First-principles data

With EV93, we obtain for Al substituting for Mo in scheelite-type CaMoO4 (space group I41/a) (25% Al) a calculated widest gap near the Fermi level of 2.747 eV and a calculated gap between filled and empty levels of 0.253 eV. Experiment gives undoped CaMoO4 (I41/a) a band gap of 4.76 eV (single crystal, optical absorption edge).

With HSE06, we obtain for a neutral In vacancy in InGa$_{2}$AlAs$_{4}$ (space group I$\bar{4}$) (40-atom supercell) a calculated widest gap near the Fermi level of 1.281 eV and a calculated gap between filled and empty levels of 0.000 eV.